Computed values

SevenNet-0 (machine-learned potential) predicts that cubic Cs2GeI6 (Fm-3m) (-2.4% uniaxial strain along [110]) has a strain-induced change in total energy of 0.641 meV per atom and a stress along the uniaxial loading direction (positive for tension) of -0.203 GPa.

r2SCAN+D3(BJ) predicts that a sheet of Sn2GeSe6 has an electron affinity χ of 5.38 eV.

PBE+D3(BJ) gives trigonal HfSSe (P3m1) a B0 of 38 GPa.

r2SCAN meta-GGA predicts that monoclinic GeSi11 (C2) (+0.75% shear strain between [100] and [010]) has a mean distance to the closest neighbouring atom of 2.355 Å, a d_min(Ge–first shell) of 2.392 Å and a distance from germanium to the furthest atom in its first coordination sphere of 2.400 Å.

EAM (force field) gives orthorhombic AgCuAl2 (Pmm2) (+4.5% uniaxial strain along [001]) (remark: doubtful: it relaxed to a cell whose proportions differ from the given one's by over 8%) a strain-induced change in total energy of 10.12 meV per atom and a stress along the uniaxial loading direction (positive for tension) of 4.301 GPa.

revPBE+U+D4 predicts that cubic Mg3ZnO4 (Pm-3m) has an average electron effective mass of 0.28 m_e.

r2SCAN meta-GGA gives trigonal Si3Ge2Sn (P3m1) (+0.5% biaxial strain in the (0001) plane) (remark: without LO-TO splitting) a highest-frequency Γ mode without LO–TO splitting of 469 cm-1.

DFT-LDA gives tetragonal Zr2AgCuSi4 (P-4m2) a N(E) within ~0.2 eV of EF of 0.390 states/eV per atom.

PBEsol+D3 predicts that trigonal MgZn2S3 (P3m1) has a volume of 19.8 Å^3/atom.

DFT-LDA predicts that rhombohedral Cr3MnSi4 (R3) (-0.8% biaxial strain in the (0001) plane) has a lattice constant a of 6.324 Å, a lattice constant c of 7.802 Å, a density of 5.960 g/cm^3, a mean distance to the closest neighbouring atom of 2.259 Å, a d_min(Cr–first shell) of 2.267 Å and a distance from chromium to the furthest atom in its first coordination sphere of 2.779 Å.

DFT (PBE) predicts that tetragonal Ti2WC3 (I4/mmm) has a volume of 10.2 Å^3/atom.

DFT (PBE) gives hexagonal WAl5 (P6322) an E_f of -0.16 eV atom⁻¹.

DFT (PBE) predicts that trigonal Ag2Sn3 (P-3m1) (-3% uniaxial strain along [11-20], other dimensions held) has a N(E) within ~0.2 eV of EF of 0.437 states/eV per atom and a stress along the uniaxial loading direction (positive for tension) of -2.293 GPa.

DFT (PBE) gives tetragonal BaMnSbBi (I4/mmm) a lattice constant a of 4.575 Å, a lattice constant c of 24.22 Å, a density of 6.853 g/cm^3 and a mean distance to the closest neighbouring atom of 3.093 Å.

DFT (PBE) gives tetragonal RuNiAl2 (P4/mmm) (+3% biaxial strain in the (001) plane) a N(E) within ~0.2 eV of EF of 0.353 states/eV per atom, a mean carrier speed at the Fermi energy of 5.285 10⁵ m/s, a strain-induced change in total energy of 21.68 meV per atom and a direction-averaged in-plane stress σip (positive for tension) of 9.030 GPa.

PBE+U predicts that Ag2NiAlF7 weberite has an E_f of -2.51 eV atom⁻¹.

AM05 predicts that tetragonal CuGaBTe4 (I-4) has an E_f of 0.05 eV atom⁻¹.

DFT (PBEsol) gives monoclinic GeMgO2 (P21/m) a direction-averaged optical dielectric constant of 4.681 and a directionally averaged long-wavelength refractive index of 2.163.

B3LYP predicts that tetragonal LuNbO4 (P-4m2) has a calculated direct band gap of 3.618 eV.

In the lab, WSSe (alloy, P63/mmc) shows an optical gap of 1.77 eV (1 layer, micro-photoluminescence peak). B3LYP predicts that trigonal WSSe (P-3m1) (-1.5% uniaxial strain along [11-20]) has a calculated direct band gap of 2.866 eV.

MS2 gives trigonal BiGaSe2Te (P3m1) (at 0.5 GPa) a calculated energy gap of 0.00 eV.

vdW-DF-cx gives NiPS3 (C2/m) (+1% uniaxial strain along [100]) (remark: not the ground state; doubtful) a strain-induced change in total energy of 0.534 meV per atom and a stress along the uniaxial loading direction (positive for tension) of 1.208 GPa.

r2SCAN meta-GGA gives monoclinic Nb2AsP (Cm) (-4.5% uniaxial strain along [100]) a lattice constant a of 11.55 Å, a b-axis length of 3.425 Å, a lattice constant c of 10.32 Å, a density of 7.400 g/cm^3, a mean distance to the closest neighbouring atom of 2.536 Å and a d_min(Nb–first shell) of 2.478 Å.

AM05 gives rhombohedral YIn2AlO6 (R3) an average electron effective mass of 0.31 m_e.